Simulation summary

DFT (LDA) predicts that SnPb₄STe₄ [R3m] has a calculated bandgap of 0.28 eV.
PBEsol+DMFT gives Ni2Ga2Sn [P-3m1] a calculated bandgap of 0.00 eV.
DD-r2SCANH predicts that AlZnBO₄ [I4̄] (under 8 GPa pressure) has a calculated bandgap of 8.42 eV.
PBEsol+SOC gives Pt₃Fe₃Sb₂As [P6̄] a calculated bandgap of 0.00 eV.
mBJ gives MgS [R3m] a calculated bandgap of 5.09 eV.
optPBE-vdW gives PrAuSn [P63mc] a calculated bandgap of 0.00 eV.
DFT-PBEsol predicts that HfSH2 [Pmn21] (on the lattice of HfSeH2) (remark: doubtful: the gap is so narrow that the bands may be crossed or inverted) has a calculated bandgap of 0.10 eV.
HSE12s gives GaAl3N2P2 [P3m1] (+4.5% biaxial strain in the (0001) plane, other dimensions held) a calculated bandgap of 0.28 eV.
PBEsol+DMFT gives Ni₂MgSb [Fm3̄m] a calculated bandgap of 0.00 eV.
DFT-r2SCAN predicts that CdBa₂B₂O₆ [C2/m] (uniaxial [010] strain of +1%) has a calculated bandgap of 3.98 eV.
optB88-vdW predicts that Ga₃Ag₂Ba [P6/mmm] has a calculated bandgap of 0.00 eV.
DFT-HSE06 predicts that ordered PbHg₀.₅Zn₀.₅S₂ [P3m1] (cell parameters taken from Cd₂HgZnS₄) has a calculated bandgap of 0.93 eV.
DD-RSH-CAM predicts that Ca₄NaB₃N₆ [Im3̄m] has a calculated bandgap of 3.91 eV.
PBEsol+DMFT gives Pt₄RuTa [F4̄3m] (cell parameters taken from TaRuNi₄) a calculated bandgap of 0.00 eV.
vdW-DF-C09 predicts that IrLaAs [I4₁md] ((100) biaxial strain, ε∥ = +2%, ε⊥ = 0) has a calculated bandgap of 0.00 eV. Measurements on unstrained IrLaAs (I41md) find a band gap of 0 eV (a metal, no gap).
DFT-PBEsol gives rock-salt InN [Fm-3m] (+3% uniaxial strain along [110]) a calculated bandgap of 0.00 eV. When InN (phase not stated) is measured, the band gap is 0.7 eV (298 K, low doping, approximate).
mBJ predicts that GaAlAs2 [P2/m] has a calculated bandgap of 0.74 eV.
mBEEF gives CuAu₃ [Pm3̄m] (+2% equibiaxial strain in (110)) a calculated bandgap of 0.00 eV. In experiments on unstrained CuAu3 (ordered L1_2, Pm-3m), the band gap is 0 eV (metallic, no gap).
LAK gives AgYSe₂ [C2/m] a calculated bandgap of 2.27 eV.
B3PW91 predicts that wurtzite CdS [P63mc] has a calculated bandgap of 2.51 eV. When CdS (P63mc) is measured, the band gap is 2.58 eV (at 1.3 K).
DFT-HSE06 gives Mg3Zn5S5Te3 [P3m1] a calculated bandgap of 1.36 eV.
r2SCAN+D3(BJ)-ATM predicts that AlNa₃AsP [C2/m] has a calculated bandgap of 1.80 eV.
DFT-HSE06 gives BeZn3TeS3 [Cm] a calculated bandgap of 3.01 eV.
DFT-HSE06 gives hexagonal chromium disilicide ((0001) biaxial strain, ε∥ = -1.5%, ε⊥ = 0) a calculated bandgap of 1.43 eV. Measurements on unstrained CrSi2 (P6222) find a band gap of 0.3 eV (approximate value).
DFT-HSE06 predicts that YVO₄ (yttrium vanadate) [Cmcm] has a calculated bandgap of 4.88 eV. When YVO4 (I41/amd) is measured, the band gap is 3.8 eV.
PBEsol+D3 gives SrMg2Bi2 [I4/mmm] (+2% biaxial strain in the (001) plane) a calculated bandgap of 0.00 eV.
DFT-HSE06 gives B₃AlSb₄ [Pm] a calculated bandgap of 0.51 eV.
HSEsol gives CaMg₃ [Fm3̄m] (cell parameters taken from Mg₃La) a calculated bandgap of 0.00 eV.
DFT-HSE06 gives CoNiAgIr [Pmm2] (-1% uniaxial strain along [010]) a calculated bandgap of 0.00 eV.
PBEsol+D3 predicts that ordered In₀.₅Al₀.₅P₀.₅As₀.₅ [R3m] (-0.5% equibiaxial strain in (0001)) has a calculated bandgap of 1.15 eV.
revTPSS gives BiCs₂SbN₂ [Cm] a calculated bandgap of 0.00 eV.
r2SCAN+rVV10 gives Mn8C3N [C2/m] a calculated bandgap of 0.00 eV.